When Ta3Co2CsO10 (space group P4/mmm, no. 123) is calculated with PBE+U, the largest spin moment on one atom is 2.740 μB. When Zn2AgAuMg2 (space group P-6m2, no. 187) is calculated with PBE, the density of states within about 0.2 eV of the Fermi level is 0.283 states/eV per atom. We ran r²SCAN on ordered CdS0.75Te0.25 (space group P3m1, no. 156) and found that its elastic constant C33 is 88.65 GPa, its elastic constant C44 is 13.10 GPa, its Poisson's ratio (Hill average) is 0.366, its longitudinal speed of sound in a polycrystal is 3.878 km/s, its transverse speed of sound in a polycrystal is 1.782 km/s and its elastic Debye temperature is 197.6 K. We ran PET-OMat-S+D3(BJ) (machine-learned potential) on TiSiC2 (space group P63mc) and found that its volume is 12 Å³ per atom. When ordered Sn0.5Ge0.5Se (space group Cmc21, no. 36) is calculated with rev-vdW-DF2 (remark: doubtful: the gap is so narrow that the bands may be inverted), the mean electron effective mass is 0.22 electron masses. When WTe2 (orthorhombic Td, Pmn21) is measured, a = 3.496, b = 6.282, c = 14.073 Å (earlier experimental lattice parameter, on the paper's own axes). When unstrained WTe2 (orthorhombic, Pmn21) is measured, the density is 9.43 g/cm³ (298 K). We ran r2SCAN+D3(BJ) on orthorhombic tungsten ditelluride ((001) in-plane biaxial strain of -1.2%) and found that its lattice constant a is 3.460 Å, its lattice constant b is 6.197 Å, its lattice constant c is 14.40 Å, its density is 9.443 g/cm³, its mean distance to the nearest neighbour is 2.737 Å and its shortest distance from Te to its first shell of neighbours is 2.704 Å. When BiNaRb2F6 (space group P4/mmm, no. 123) (in the Cs2NaBiF6 lattice) is calculated with mBJ, the calculated band gap is 4.6 eV. Experiment gives SiSe2 (phase not stated) a band gap of 2.4 eV. We ran HSE06 on silicon diselenide (space group P63/mmc, no. 194) and found that its calculated band gap is 0.0 eV. We ran PBEsol on ScInN2 (space group P4/mmm) and found that its mean electron effective mass is 0.11 electron masses. When a sheet of As2Se3 (-2.4% uniaxial strain along a shortest lattice vector) is calculated with HSE06+D3(BJ), the calculated band gap is 1.4 eV. Measurements on unstrained TlBr (Pm-3m) find a smallest direct gap of 3.05 eV (optical). When CsCl-type thallium bromide (in the TlI lattice) is calculated with MS2, the calculated smallest direct gap is 2.349 eV. We ran r²SCAN on Ge7C (space group P3m1) and found that its volume is 20 Å³ per atom.